Simulation summary

VIrO5 (Pnma) / r²SCAN+U / mean atomic volume: 15.3 Å^3/atom
V2SnO6 (P-31m) / DFT (r2SCAN) / bulk elastic modulus: 225 GPa
zircon-type NbBO4 / DFT (r2SCAN) / high-frequency dielectric constant ε∞ (r2SCAN): 5.47
IrMo3 (Pm-3n) / DFT (LDA) / shear modulus: 119 GPa / Young's modulus: 317 GPa
alpha-alumina / the RPA on the volume (on r²SCAN's orbitals) / RPA atomic volume: 8.60 Å^3/atom; vs experiment: volume = 8.49 Å³/atom (diffraction)
cubic boron arsenide / DFT-PBEsol / shear modulus: 129 GPa / Young's modulus: 296 GPa; vs experiment: shear modulus = 128 GPa (zincblende, single crystal, averaged), Young's modulus = 388 GPa (cubic, single crystal)
Fe7Mo6 (R-3m), double counting: fixed, kelvin: 600 / r²SCAN+DMFT at 600 K with a fixed double counting, paramagnetic / paramagnetic DMFT band gap: 0.0 eV
(111) Cr3Si-type HgTi3 surface / DFT (r2SCAN) / work function Φ: 3.69 eV
SnPO3F (tin(II) monofluorophosphate) (P21/c) / HSE06+D3 / ΔHf: -2.17 eV/atom
GeSi2Se6 (C2/c) / DFT (r2SCAN) / magnetic moment per atom: 0.00 Bohr magnetons per atom
Ni3C (nickel carbide) (R-3c) / DFT (r2SCAN) / ΔHf: 0.08 eV/atom; vs experiment: Ni3C (hexagonal, R-3c): formation enthalpy = 36 kJ/mol, or 0.0933 eV/atom (298 K)
AlCdAsS (R3m) / r²SCAN+rVV10 / ΔHf: -0.73 eV/atom
OsCr3Ta4 (Pmmm), NM calculation / DFT (r2SCAN) / mean atomic volume: 15.0 Å^3/atom
Nb4BeC2 (Cmcm), (130) surface / DFT (r2SCAN) / work function Φ: 4.27 eV
ZnAg2SiTe4 (I-4) / r²SCAN+rVV10 / mass density: 5.78 g/cc / energy relative to competing phases: 0 meV per atom / E_coh: 3.03 eV/atom
cotunnite-type CaH2 (Pnma) / DFT (r2SCAN) / shear modulus: 35 GPa / Young's modulus: 86 GPa